DFT results

compound & symmetry & case & theory & result & experimental value \\
\hline
Ba₂ZrSnO₆ & P4/mmm & at 8 GPa & GGA-PBE & computed Eg (direct) 3.456 eV & BaZr0.5Sn0.5O3 (alloy, Pm-3m) at ambient pressure: band gap = 4.2 eV (UV-vis diffuse reflectance at room temperature) \\
Pt₃Cd₃Ga₂ & Pmm2 & +0.8% uniaxial strain along [001] & GGA-PBE & mean transverse normal strain -0.257 % & - \\